Computed values

formula, space group, method, result
PbPd4(121) surface, "I4/m, no. 87", RPBE, adsorption energy of O by RPBE 1.72 eV; adsorption energy of OH by RPBE 0.84 eV; adsorption energy of O less that of OH by RPBE 0.87 eV
Ca3CN2S2, "C2/m, no. 12", "a hybrid's calculation of manganese's light (HSE06 ΔSCF on r2SCAN+U's structure, scaled to measurement)", energy of Mn²⁺'s emission 2.03 eV